Simulation summary

formula, space group, case, theory, result, observed
hcp Nb, P63/mmc, -, PET-OMat-S (machine-learned potential), mean atomic volume 18.9 Å³/atom, Nb (Im-3m): volume 17.98 Å³/atom (diffraction)
In6AsPO8, P23, -, SevenNet-0 (machine-learned potential), wavenumber of the lowest-lying optical phonon at the Brillouin zone centre (negative if imaginary) -116.8 1/cm, -
wurtzite SiGe, P63mc, -, DFT (LDA), longitudinal wave velocity of the polycrystalline aggregate 6.419 km s⁻¹; polycrystalline transverse sound velocity 3.880 km s⁻¹; elastic-constant Debye temperature T_D 466.1 K, -
In2Ga5As7, R3m, +1% biaxial strain in the (0001) plane, PET-OMAD-S (machine-learned potential), mean atomic volume 24.7 Å³/atom, -
ScCrC2, P63/mmc, -, DFT-PBEsol, N(E) within ~0.2 eV of E_F 0.454 states/eV per atom, -
ordered Mg0.5Zn0.5O, R-3m, -, GW (G0W0@PBE), calculated bandgap energy 4.53 eV, Mg0.5Zn0.5O (alloy): band gap 4.5 eV (film)
MnFePt6, Fm-3m, -, DFT-PBEsol, E_form -0.24 eV/atom, -
ordered Sn0.1Ge0.7Si0.2, R3m, -, GFN1-xTB (tight binding), bulk modulus K 68 GPa, -